DFT results

| Formula | Symmetry | Method | Remark | Result | experimental value |
|---|---|---|---|---|---|
| TaV2 Laves phase | No. 227 | DFT (PBEsol) | - | lattice parameter a 7.051 Å | a = 7.16 Å (diffraction) |
| Heusler-type Mn3Si | - | HSE06 hybrid DFT | - | lattice parameter a 6.186 Å | a = 5.722 Å (BiF3 type, superstructure cell) |
| CrB-type ZrPd | - | r2SCANh | - | lattice parameter a 3.334 Å; lattice parameter b 10.451 Å; c-axis lattice parameter 4.342 Å | - |
| kyawthuite (BiSbO4) | - | B3LYP | - | lattice parameter a 12.184 Å; lattice parameter b 4.948 Å; c-axis lattice parameter 5.653 Å; beta 102.26 deg | b = 4.889 Å (powder XRD, on the paper's own axes) |
| HgCdSBr | Cmmm | HSEsol | - | lattice parameter a 9.587 Å; lattice parameter b 16.524 Å; c-axis lattice parameter 5.407 Å | - |
| RbCuZrS3 | No. 63 | optB86b-vdW | - | lattice parameter a 3.746 Å; lattice parameter b 14.536 Å; c-axis lattice parameter 9.774 Å | a = 3.76 Å (single crystal, 293 K, single-crystal X-ray diffraction, on the paper's own axes) |
| β-MgMoO4 | - | r2SCAN+D3 | D3 may have made this false | lattice parameter a 10.251 Å; lattice parameter b 9.233 Å; c-axis lattice parameter 7.023 Å; beta 107.32 deg | - |
| LaRh | No. 63 | LAK | - | lattice parameter a 4.062 Å; lattice parameter b 11.722 Å; c-axis lattice parameter 4.269 Å | - |